{"formula": "CrCo3 intermetallic", "sg": "Pm-3m, #221", "xc": "GGA-PBEsol", "density of electronic states g(E) within roughly 0.2 eV on either side of the Fermi level [states/eV per atom]": 1.457, "average Fermi velocity [10⁵ m/s]": 2.060}
{"formula": "SrSnO3 (strontium tin oxide)", "sg": "R-3, #148", "xc": "MACE-MPA-0 (machine-learned potential)", "V/N [A^3/atom]": 15.2, "observed": "SrSnO3 (Pnma): volume 13.13 Å³/atom (diffraction)"}
{"formula": "BaCaCu4In2", "sg": "Pmm2", "xc": "r²SCAN", "calculated band gap Eg [eV]": 0.00}
{"formula": "Ag3CuCl4 (silver copper chloride)", "sg": "I-42m, #121", "case": "+3.6% isotropic strain within the (100) plane", "xc": "GFN1-xTB (tight binding)", "remark": "without LO-TO splitting", "highest Γ-point phonon frequency [cm⁻¹]": 244}
{"formula": "ordered ScSi0.5Ge0.5Se3", "sg": "R3, #146", "xc": "HSE06+D3(BJ)", "V/N [A^3/atom]": 23.2}
{"formula": "ordered In0.5Ga0.5N", "sg": "R3m, #160", "xc": "B1WC", "calculated minimum direct band gap [eV]": 1.108, "observed": "In0.5Ga0.5N (alloy, wurtzite, P63mc): band gap 1.75 eV (film, 295 K, optical absorption)"}
{"formula": "YZn5 intermetallic", "sg": "P6/mmm, #191", "xc": "vdW-DF-cx", "remark": "doubtful: it includes the strain energy of another functional's geometry", "E_form [eV atom⁻¹]": -0.31}
{"formula": "CaBiO3", "sg": "R3", "case": "at 10 GPa", "xc": "GGA-PBEsol", "calculated band gap Eg [eV]": 2.07}
{"formula": "TiPd7 intermetallic", "sg": "I4/mmm, #139", "xc": "vdW-DF2", "density of electronic states g(E) within roughly 0.2 eV on either side of the Fermi level [states/eV per atom]": 0.954}
{"formula": "MgZnSiS4", "sg": "Imma, #74", "xc": "BEEF-vdW", "electron band mass [mₑ]": 0.18}
{"formula": "orthorhombic copper germanium selenide", "xc": "SG4", "V/N [A^3/atom]": 21.1, "observed": "Cu2GeSe3 (Cc): volume 21.48 Å³/atom (293 K, diffraction)"}
{"formula": "Li8Al intermetallic", "sg": "I4/mmm, #139", "case": "in the Ag8Al lattice", "xc": "PBEsol+D3(BJ)", "remark": "doubtful", "density of electronic states g(E) within roughly 0.2 eV on either side of the Fermi level [states/eV per atom]": 0.387}
{"formula": "YScN2 (yttrium scandium nitride)", "sg": "P3m1, #156", "xc": "PET-OMat-S (machine-learned potential)", "elastic stiffness constant C44 [GPa]": 125.7, "Poisson's ratio (Hill)": 0.202, "polycrystalline longitudinal elastic wave velocity vl [km s⁻¹]": 8.145, "isotropic aggregate VS [km s⁻¹]": 4.979, "elastic-constant Debye temperature TD [K]": 694.1}
{"formula": "Ca3In2Sn intermetallic", "sg": "Cmmm, #65", "xc": "GGA-PBEsol", "remark": "doubtful", "density of electronic states g(E) within roughly 0.2 eV on either side of the Fermi level [states/eV per atom]": 0.350}
{"formula": "ordered Hg0.25Zn0.75Se0.75Te0.25", "sg": "R3m, #160", "xc": "GGA-PBEsol", "bulk modulus B0 [GPa]": 56}
{"formula": "Cs2PtCl2Br2", "sg": "Pmm2", "case": "-3% biaxial strain in the (001) plane", "xc": "GGA-PBEsol", "remark": "without LO-TO splitting", "highest Γ-point phonon frequency [cm⁻¹]": 314}
{"formula": "ordered Cd0.25Hg0.5Zn0.25Te", "sg": "R3m, #160", "xc": "r²SCAN", "remark": "without LO-TO splitting", "highest Γ-point phonon frequency [cm⁻¹]": 178}
{"formula": "WO2 (tungsten(IV) oxide)", "sg": "Fm-3m, #225", "case": "-1% isotropic strain within the (001) plane", "xc": "HSE", "frequency of the lowest Γ-point optical mode (negative values denote imaginary frequencies) [cm⁻¹]": -178.9}
{"formula": "Sc2AlN3 (scandium aluminum nitride)", "sg": "Pmmn, #59", "xc": "GGA-PBEsol", "isotropic aggregate VS [km s⁻¹]": 6.112, "elastic-constant Debye temperature TD [K]": 925.2}
{"formula": "TiMnRhGe (titanium manganese rhodium germanide)", "sg": "F-43m, #216", "case": "+1.6% isotropic strain within the (001) plane", "xc": "LAK", "strain energy Es [meV/atom]": 7.902, "average in-plane stress (tensile positive) [GPa]": 5.922}
{"formula": "Ga2Ge2O7", "sg": "Fd-3m, #227", "xc": "MACE-MPA-0 (machine-learned potential)", "V/N [A^3/atom]": 9.9}
{"formula": "ordered AgAl0.5Ga0.5O2", "sg": "P-6m2, #187", "case": "superlattice period 2 + 2", "xc": "GGA-PBEsol", "mean electronic dielectric constant ε∞": 6.090, "Tr(κL)/3 at 300 K [W m-1 K-1]": 25.75, "in-plane (⊥ c) lattice thermal conductivity at 300 K [W m-1 K-1]": 27.32, "phonon thermal conductivity along the c-axis at 300 K [W m-1 K-1]": 22.61, "average lattice thermal conductivity of the isotopically pure crystal at 300 K [W m-1 K-1]": 26.11, "direction-averaged n(0)": 2.468}
{"formula": "LiHg2GaTe4 (lithium mercury gallium telluride)", "sg": "I-42m, #121", "xc": "GGA-PBEsol", "directionally averaged hole effective mass (harmonic mean) [mₑ]": 0.138, "Hill-averaged shear modulus GH [GPa]": 13.19, "Hill-averaged Young's modulus [GPa]": 35.09, "elastic stiffness constant C11 [GPa]": 45.80, "elastic stiffness constant C12 [GPa]": 28.08}
{"formula": "ScTe (scandium monotelluride)", "sg": "P6_3/mmc, #194", "case": "+1.6% isotropic strain within the (0001) plane", "xc": "r²SCAN", "calculated band gap Eg [eV]": 0.00}